yttrium scandium oxide YScO₃ (P3̄m1), 2 + 2 superlattice by PBEsol -> hole eff. mass (directional harmonic avg.) 1.110 m₀
GeSSe, sheet, two layers, turned 180°, Se over Se by PBE+D3(BJ) (remark: doubtful) -> VBM depth below vacuum 6.00 eV
Si by LAK -> V/N 20.4 Å³/atom; vs lab value: volume = 20.02 Å³/atom (298 K, diffraction)
TiS2, sheet, two layers, turned 180°, S over S by vdW-DF-cx -> E_vac − E_F 5.91 eV
In2SeS, sheet, two layers, turned 180°, S over In by r2SCAN+D3(BJ) -> bilayer E_bind per unit area 0.250 J/m2
hexagonal CdTe by GLLB-SC -> electron band mass 0.08 m₀; vs lab value: CdTe (F-43m): electron mass = 0.11 m_e (298 K)
Zn₃Cd₃S₂Se₂Te₂ (Pc), 2 + 2 superlattice by PBE -> electron band mass 0.08 m₀
Zn₃SSeTe (Cm) by PBE (remark: doubtful) -> hole eff. mass (directional harmonic avg.) 0.231 m₀